PBEsol+D3(BJ) gives AgCsS in No. 194 (in the RbAgS lattice) a computed minimum direct band gap of 1.145 eV.

HSE06 gives alpha-quartz SiO2 in P3221 (at 3 GPa) a computed minimum direct band gap of 8.205 eV. As measured, SiO2 (P42/mnm) at ambient pressure has an optical gap of 8.75 eV (single crystal, 290 K, optical absorption threshold).

r²SCAN+D3(BJ) predicts that As₄S₃O in No. 1 ((001) biaxial strain, ε = -1.5%) has a computed minimum direct band gap of 0.960 eV.

LDA gives GaSc₆N₇ in No. 139 (in the Sc₆InN₇ lattice) (remark: doubtful: the gap is so narrow that the bands may be crossed or inverted) a computed minimum direct band gap of 0.027 eV.

LDA predicts that IrSrRbH₆ in No. 216 has a computed minimum direct band gap of 3.061 eV.

DD-r²SCANH gives HfSrAs₂O₈ in No. 164 a computed minimum direct band gap of 7.707 eV.

B1WC predicts that Zn₃Be₃S₅Se in No. 156 ((0001) biaxial strain, ε = -2%) has a computed minimum direct band gap of 3.086 eV.

HSE12 gives LaAuSO2 in P21 a computed minimum direct band gap of 2.976 eV.

PBEsol gives 8H-ZnS in P63mc (+0.8% biaxial strain in the (11-20) plane) a computed minimum direct band gap of 2.010 eV. In the lab, unstrained ZnS (8H, P63mc) shows a band gap of 3.83 eV.

HSE06 gives ZnPb₃SeTe₃ in No. 8 (in the Cd₃ZnSeTe₃ lattice) a computed minimum direct band gap of 0.737 eV.

PBEsol+U gives Sn4MgSe2Te3 in R3m (on the lattice of Pb4MgSe2Te3) a computed minimum direct band gap of 0.386 eV.

DD-r²SCANH gives CdLi₄N₂ in No. 166 a computed minimum direct band gap of 2.824 eV.

r²SCAN+D3(BJ) predicts that ordered Mg₀.₇₅Hg₀.₂₅S₀.₅Se₀.₅ in No. 160 has a computed minimum direct band gap of 1.602 eV.

HISS gives Ca₆S₅Se in No. 12 a computed minimum direct band gap of 4.433 eV.

HSEsol gives InNaS₂ in No. 156 a computed minimum direct band gap of 2.873 eV.

HSE06 predicts that orthorhombic GaLaO₃ has a computed minimum direct band gap of 5.545 eV. Measurements on GaLaO3 (Pnma) find a band gap of 4.4 eV.

LDA predicts that Sn₂ZnBeAs₄ in No. 82 has a computed minimum direct band gap of 0.273 eV.

DD-RSH-CAM predicts that zinc-blende BeSe in No. 216 has a computed minimum direct band gap of 5.814 eV. In experiments on it, the smallest direct gap is 5.5 eV (zincblende, direct gap at zone centre).

PBEsol predicts that TiLa₂MgO₆ in No. 12 has a computed minimum direct band gap of 3.344 eV.

LDA predicts that ScIn₅N₆ in No. 157 has a computed minimum direct band gap of 0.680 eV.

WC gives ordered GaP₀.₇₅As₀.₂₅ in No. 215 a computed minimum direct band gap of 1.158 eV.

r2SCAN gives ordered In₀.₆Al₀.₄P in No. 160 a computed minimum direct band gap of 1.683 eV. Experiment gives In0.6Al0.4P (alloy, P63mc) a band gap of 2.23 eV (nanostructure, 300 K, photoluminescence).

ωB97X gives ordered Cd₀.₄Zn₀.₆Se₀.₆Te₀.₂S₀.₂ in No. 8 a computed minimum direct band gap of 5.898 eV.

TPSS gives Mo₂YLaN₆ in No. 38 (-2.25% (010) biaxial strain, out-of-plane dimension fixed) a computed minimum direct band gap of 0.994 eV.